Simulation summary

compound	space group	system	method	remark	bulk modulus B [GPa]	measured
Sr2Ca2Sb2O	Imm2	-	GGA-PBEsol	-	44	-
Ta2MoCN2	P-6m2, No. 187	-	PET-OMat-S (machine-learned potential)	-	328	-
MnRu3Pt2Pd2	Pmmm, No. 47	-	MACE-MPA-0 (machine-learned potential)	not the ground state	234	-
LaNiZn2	Cmmm, No. 65	-	MACE-MPA-0 (machine-learned potential)	-	60	-
NbW	Pm-3m	-	GGA-PBE	-	234	-
LaZn2Si2	Imm2, No. 44	-	PET-MAD-S 1.6 (machine-learned potential)	-	87	-
NbSSe	P-3m1, No. 164	fixed MoSSe cell	PBE+D3(BJ)	-	56	-
moncheite (PtTe2)	-	-	PBE+D3(BJ)	-	73	-
Al8C3Ge3	C2/m, No. 12	-	PET-OMat-S (machine-learned potential)	-	87	-
In5AlN4P2	Cm, No. 8	-	PET-OMat-S (machine-learned potential)	-	94	-
bcc Na	-	-	optB86b-vdW	-	8	bulk modulus 6.7 GPa (from measured elastic constants)
CoRu2Si6	P-3m1, No. 164	-	PET-OMat-S (machine-learned potential)	-	163	-
MgZnO2	Pmc21, No. 26	-	r²SCAN	-	137	-
PbSi2N4	Pm, No. 6	-	MACE-MPA-0 (machine-learned potential)	-	143	-
FeF2	P42/mnm, No. 136	-	r²SCAN	-	113	bulk modulus 100 GPa
TiNiSi4	F222, No. 22	-	PET-OMat-S (machine-learned potential)	-	134	-
BiMn2InO6	R3, No. 146	-	CHGNet 0.3.0 (machine-learned potential)	-	96	-
Ni4AuAgSn4	Pm, No. 6	-	SevenNet-l3i5 (machine-learned potential)	-	102	-
TiMo2NbO8	Immm, No. 71	-	CHGNet 0.3.0 (machine-learned potential)	doubtful: it relaxed to a cell whose proportions differ from the given one's by over 8%	152	-
Sn3N4	P31c, No. 159	-	SevenNet-l3i5 (machine-learned potential)	-	107	Sn3N4 (Fd-3m): bulk modulus 158 GPa (powder, high-pressure X-ray diffraction in argon)
D022 MoAl3	-	-	EAM (force field)	doubtful: it relaxed to a cell whose proportions differ from the given one's by over 8%	54	-
wurtzite SiGe	P63mc	-	MACE-MPA-0 (machine-learned potential)	-	77	-
Cd3ZnS4	P-43m, No. 215	fixed Cd3ZnSe4 cell	PBEsol+D3(BJ)	-	36	-
PtSi	P63/mmc, No. 194	-	PET-OMAD-S (machine-learned potential)	-	184	-